Q: What does r2SCAN give for In$_{5}$N$_{6}$Sc (space group P3m1) (remark: without LO-TO splitting)?
A: The maximum zone-center phonon frequency (no LO-TO splitting) is 639 1/cm.

Task: estimate the r2SCAN result for MgZrCo4 (space group F-43m) (remark: without LO-TO splitting).
Answer: maximum zone-center phonon frequency (no LO-TO splitting) 322 1/cm

Q: What does PBEsol give for Ni3In (space group Pm-3m) (-1.2% uniaxial strain along [001]) (remark: without LO-TO splitting)?
A: The maximum zone-center phonon frequency (no LO-TO splitting) is 260 1/cm.

Task: estimate the MACE-MPA-0 (machine-learned potential) result for MgRu$_{2}$Ta (space group P4/mmm) (remark: without LO-TO splitting).
Answer: maximum zone-center phonon frequency (no LO-TO splitting) 310 1/cm

Q: What does r2SCAN give for Al$_{2}$O$_{4}$Zn spinel (remark: without LO-TO splitting)?
A: The maximum zone-center phonon frequency (no LO-TO splitting) is 781 1/cm.
In experiments on Al2O4Zn (Fd-3m), the highest zone-centre phonon is 758 cm⁻¹ (single crystal, Raman).

Q: What does optB88-vdW give for L1₂-ordered AgPt$_{3}$ (uniaxial [110] strain of -1%) (remark: without LO-TO splitting)?
A: The maximum zone-center phonon frequency (no LO-TO splitting) is 198 1/cm.

Q: What does PBEsol give for CdMg$_{2}$Se$_{2}$Te$_{4}$Zn$_{3}$ (space group C2) (remark: without LO-TO splitting)?
A: The maximum zone-center phonon frequency (no LO-TO splitting) is 282 1/cm.

Task: estimate the PET-OMAD-S+D3(BJ) (machine-learned potential) result for ordered InAs$_{0.6}$Sb$_{0.4}$ (space group I$\bar{4}$m2) (remark: without LO-TO splitting).
Answer: maximum zone-center phonon frequency (no LO-TO splitting) 216 1/cm